DFT results

According to r2SCAN, SnRhIn6Cu8O16 (#1) has a ΔHf of -1.15 eV atom⁻¹.

At the r2SCAN+U level, Ni6PbO8 (#225) shows a volume of 10.3 Å^3/atom.

At the r2SCANh level, Nb2FeMnLaCa2BaO12 (#9) shows a maximum magnetic moment on an individual atom of 4.08 Bohr magnetons, a μ_0M_s of 0.00 T and an energy change from FM to the most stable non-FM ordering of -117 meV per magnetic atom.

At the HSE06+D3 level, VRhS4 (#62) (remark: the magnetic order is undecided) shows a maximum magnetic moment on an individual atom of 1.68 Bohr magnetons, a μ_0M_s of 0.24 T and an energy change from FM to the most stable non-FM ordering of 1 meV per magnetic atom.

At the r2SCAN+rVV10 level, InZnAsTe (#160) shows a ΔHf of -0.44 eV atom⁻¹.

According to a fit to the RPA's screening (on r2SCAN's bands), BaTe2O7 (#74) has a range-separation parameter of the model dielectric function of 1.36 Å⁻¹.

At the r2SCAN level, TaHgF6 (#2) shows an ε_elec from r2SCAN of 2.40.

According to r2SCAN, SnRu8V3TiGe3 (#221) has a volume of 13.9 Å^3/atom.

At the HSE06 level, GaMn2Zn2BiTe4 (#31) shows a calculated band gap of 1.44 eV.

At the r2SCAN+rVV10 level, Sn4As2Se (R-3m) shows a density ρ of 6.50 g/cm3, a formation energy with respect to competing phases of 28 meV per atom, a cohesive energy of 3.41 eV atom⁻¹ and a DOS at EF of 0.22 per eV per atom.

According to r2SCAN, GaY2N3 (#15) has a density ρ of 5.91 g/cm3 and a cohesive energy of 5.60 eV atom⁻¹.

At the r2SCAN level, MoNa4Se5 (#166) shows a ΔHf of -0.75 eV atom⁻¹.

At the r2SCAN level, Cd4Hg3Te6I2 (#156) shows a bulk modulus of 24 GPa.

At the r2SCAN level, Fe2Ba3B4C4AsP (#41) shows a magnetic moment of 0.00 Bohr magnetons per atom.

At the r2SCAN+U level, V2NiCu2O8 (#12) shows a density ρ of 4.81 g/cm3 and a formation energy with respect to competing phases of 27 meV per atom.

At the r2SCAN+U level, the (110) surface of Mn5(HAsO4)2(AsO4)2·4H2O (C2/c) shows a surface energy γ of 0.57 J/m2.

At the r2SCAN+rVV10 level, Nb3SbS6 (R-3m) shows a magnetic moment of 0.00 Bohr magnetons per atom.

At the r2SCAN level, Co3WB2 (#166) shows a G-modulus of 153 GPa and a Young's modulus E of 392 GPa.

In experiments on LiBO2 (P21/c), the optical gap is 7.56 eV (vacuum-UV transmission cutoff). According to r2SCAN, LiBO2 (Pna21) has a calculated minimum direct band gap of 9.17 eV.

According to r2SCAN+U, CrO(PO4) (P4/n) has a magnetic moment of 0.14 Bohr magnetons per atom.

At the r2SCAN level, ReTaB (#46) shows a magnetic moment of 0.00 Bohr magnetons per atom.

At the an optimally tuned hybrid (PBE-based) level, AuYBaTe3 (#63) shows a tuned fraction of short-range exact exchange of 33.8 % and a ⟨r²⟩ − ⟨r⟩² of the Wannier function used for tuning of 3.22 Å².

At the r2SCAN level, MoBa3S6 (#60) shows a magnetic moment of 0.00 Bohr magnetons per atom.

At the r2SCAN+rVV10 level, GaBi3Se6 (#156) shows a calculated minimum direct band gap of 0.51 eV.